Calculations on Ca₂Ir (No. 227) with r2SCAN+rVV10 yield a calculated band gap of 0.00 eV. Calculations on Ge₇Si₃O₂₀ (No. 65) with HSE06 yield a calculated band gap of 4.60 eV. With an optimally tuned hybrid with spin-orbit coupling, we obtain for alpha-zinc(II) sulfate a calculated band gap of 8.06 eV. Calculations on KGd₃S₄F₂ (No. 164) with r2SCAN+rVV10 yield a calculated band gap of 2.39 eV. With DD-r2SCANH with spin-orbit coupling, we obtain for CsBeVO₄ (No. 216) a calculated band gap of 6.60 eV. With G0W0 with spin-orbit coupling, we obtain for CsLiO (No. 64) a calculated band gap of 4.36 eV. Calculations on Ba₃Pb₂O₃ (No. 129) with HSE06 yield a calculated band gap of 0.00 eV. With HSE06, we obtain for cupric chromate (No. 14) a calculated band gap of 2.90 eV. With HSE06, we obtain for Sr₂ZrTiN₄ (No. 129) a calculated band gap of 2.11 eV. When SrMnO3 (4H hexagonal perovskite, P63/mmc) is measured, the band gap is 2.5 eV (film, UV-Vis transmission). Calculations on cubic strontium manganese trioxide with HSE06 yield a calculated band gap of 1.98 eV. Calculations on RbKBa5Nb8O26 (P4/mmm) with r²SCAN yield a calculated band gap of 1.50 eV. With DD-r2SCANH with spin-orbit coupling, we obtain for Li2Ba2Mg2Al2GeSiN8 (C2) a calculated band gap of 4.29 eV. With HSE06, we obtain for Ge₂TeSe (No. 160) a calculated band gap of 0.54 eV. With r2SCAN+rVV10, we obtain for HfGeSe4 (P21/c) a calculated band gap of 0.91 eV. With r²SCAN, we obtain for Mg11Zn4InS16 (I4/mmm) a calculated band gap of 0.00 eV. As measured, BaTa2O6 (orthorhombic) has a band gap of 4.1 eV. Calculations on barium metatantalate (No. 162) with r²SCAN yield a calculated band gap of 4.86 eV. With r2SCANh, we obtain for Zn16PbSn7Si8P32 (P-4) a calculated band gap of 1.71 eV. Calculations on Rb₂ZnSnTe₄ (No. 121) with HSE06 yield a calculated band gap of 1.43 eV. Calculations on LiCa3GaAs2S2 (P2/m) with HSE06 yield a calculated band gap of 1.31 eV. With HSE06, we obtain for K₂Zn₂PdO₄ (No. 55) a calculated band gap of 3.00 eV. Calculations on ThAgPO (No. 129) with r²SCAN yield a calculated band gap of 0.17 eV. Calculations on Ag₂ZnSiTe₄ (No. 82) with HSE06 with spin-orbit coupling yield a calculated band gap of 1.30 eV. Calculations on Ga5Pu3O12 (Ia-3d) with HSE06 yield a calculated band gap of 1.99 eV. Calculations on Ba₃Sr₃Bi₂N₂ (No. 194) with HSE06 with spin-orbit coupling yield a calculated band gap of 0.95 eV.